KAuBr2 (space group P63/mmc)
functional: PBEsol
formation energy per atom: -0.95 eV per atom

La4Se3OAt4 (space group Cm, #8)
functional: HSE06+D3(BJ)
lowest zone-center optical phonon frequency (negative if imaginary): -89.47 1/cm

Zn3Ru (space group P63/mmc, #194)
functional: MACE-MPA-0 (machine-learned potential)
elastic constant C44: 40.46 GPa
Poisson's ratio (Hill): 0.342
polycrystalline longitudinal elastic wave velocity v_l: 4.734 km s⁻¹
transverse sound velocity v_t of the polycrystalline aggregate: 2.322 km s⁻¹
Debye temperature from elastic wave velocities: 323.5 K

infinite-layer SrCuO2
functional: PET-OMAD-S (machine-learned potential)
volume per atom: 12.9 A^3/atom

cubic Sr2MgMoO6
functional: r²SCAN
static dielectric constant ε_0: 30.3

TiZrSnSe6 (space group R3, #146)
functional: rVV10
formation energy per atom: -0.84 eV per atom

CaPdZnGa2 (space group I-4m2, #119)
functional: optB88-vdW
calculated energy gap: 0.00 eV

BaLaCa2Pt (space group P4/mmm, #123)
functional: PBEsol
remark: without LO-TO splitting
highest-frequency Γ mode without LO–TO splitting: 200 1/cm

TiCu2Al (space group F-43m, #216)
functional: HSE06
lowest zone-center optical phonon frequency (negative if imaginary): 164.6 1/cm

Ca3AsF3 (space group P21/m, #11)
functional: r²SCAN
remark: doubtful
⟨ε_∞⟩: 3.912
long-wavelength index of refraction (isotropic average): 1.978

alpha-GeS, +1.6% uniaxial strain along [001], other dimensions held
functional: r2SCANh
calculated direct gap E_g,dir: 1.940 eV
observed: unstrained GeS (Pnma): smallest direct gap = 1.7 eV (single crystal, 20 K, photoreflectance)

HfPtPdZn (space group I-4m2)
functional: PBEsol
elastic constant C13: 167.5 GPa
elastic constant C33: 278.7 GPa
elastic constant C44: 77.16 GPa
Poisson's ratio (Hill): 0.368

1T-PtS2 (space group P-3m1, #164), +3.38% shear strain between [1-100] and [0001]
functional: r2SCAN+D3(BJ)
lowest zone-center optical phonon frequency (negative if imaginary): 304.9 1/cm

MgCdZnTe3 (space group R3m, #160)
functional: r2SCAN+rVV10
formation energy per atom: -0.67 eV per atom

Ti2S3 (space group Immm, #71)
functional: r²SCAN
volume per atom: 17.5 A^3/atom

CuAgHgSnSe4 (space group I-4, #82)
functional: HSE06
calculated energy gap: 0.25 eV

AgCuCdPbSe4 (space group I-4, #82)
functional: PET-OMat-S (machine-learned potential)
formation energy per atom: -0.28 eV per atom

IrSn2 (space group Fm-3m, #225)
functional: HSE06
calculated energy gap: 0.00 eV
observed: band gap = 0 eV (a metal, no gap)

Cu2Ga2Se3Te (space group C2, #5)
functional: HSE06
volume per atom: 23.5 A^3/atom

MgPb2SnS4 (space group P2/m), -1.2% uniaxial strain along [100]
functional: SCAN
strain energy per atom: 0.680 meV/atom
stress along the uniaxial loading direction (positive for tension): -0.767 GPa

Cd2Pb2STe3 (space group P3m1)
functional: PBEsol
remark: doubtful
⟨ε_∞⟩: 8.860
long-wavelength index of refraction (isotropic average): 2.977

Mg4AuTl (space group I422, #97)
functional: r²SCAN
lowest zone-center optical phonon frequency (negative if imaginary): 50.49 1/cm

Ni2CoIn3 (space group Cmmm, #65)
functional: HSE06
density of electronic states g(E) within roughly 0.2 eV on either side of the Fermi level: 0.370 states/eV per atom

Cu2ZnGeSeS2Te (space group Cm, #8)
functional: GAM
volume per atom: 23.3 A^3/atom